Computed values

r2SCAN predicts that FeNi3 in R-3m has a volume of 11 Å³/atom. In experiments on FeNi3 (Pm-3m), the volume is 11.14 Å³/atom (diffraction).
r2SCAN+rVV10 predicts that SrSn6Bi2 in C2/m has a volume of 30 Å³/atom.
r2SCAN gives PdCu4Zn in C2/m a volume of 12 Å³/atom.
r2SCAN+rVV10 gives ordered Na0.6Li0.4I0.6Br0.4 in I4/mmm a volume of 30 Å³/atom.
r2SCAN predicts that Au4InSi in P-1 has a volume of 20 Å³/atom.
r2SCAN predicts that CsKPbF6 in P312 has a volume of 24 Å³/atom.
r2SCAN+rVV10 gives BaSb2Te4 in Cmcm a volume of 35 Å³/atom.
r2SCAN gives ZrV2P in Cmcm a volume of 15 Å³/atom.
r2SCAN+rVV10 gives VMo2Se2S4 in P3m1 a volume of 19 Å³/atom.
r2SCAN+U gives SrCaFeSnO6 in F-43m a volume of 12 Å³/atom.
r2SCAN predicts that Sr3PdIn in C2/m has a volume of 36 Å³/atom.
r2SCAN+rVV10 gives Cs3BaSr2Br9 in P-3m1 a volume of 44 Å³/atom.
r2SCAN gives Sc6C2NS3 in C2/m a volume of 15 Å³/atom.
r2SCAN gives ScCo6P4 in P-6m2 a volume of 11 Å³/atom.
r2SCAN gives ZrRhSb in F-43m a volume of 21 Å³/atom.
r2SCAN gives K3LaSi2O7 in P6_3/mmc a volume of 17 Å³/atom.
r2SCAN+rVV10 predicts that CsBeScTe3 in Cmcm has a volume of 32 Å³/atom.
r2SCAN predicts that Y2Pd4InGe3 in P-4m2 has a volume of 19 Å³/atom.
r2SCAN predicts that Li2CuF4 in P4_122 has a volume of 10 Å³/atom.
r2SCAN predicts that Ni2MnAl in Fm-3m has a volume of 12 Å³/atom.
r2SCAN predicts that Ca3Pd2As3 in Cmcm has a volume of 22 Å³/atom.
r2SCAN predicts that Cs2PrNpO6 in Fm-3m has a volume of 18 Å³/atom.
r2SCAN predicts that TiCrGe in I4/mmm has a volume of 15 Å³/atom.
r2SCAN predicts that Re2P5 in P-1 has a volume of 16 Å³/atom. Experimentally, it has a volume of 15.53 Å³/atom (diffraction).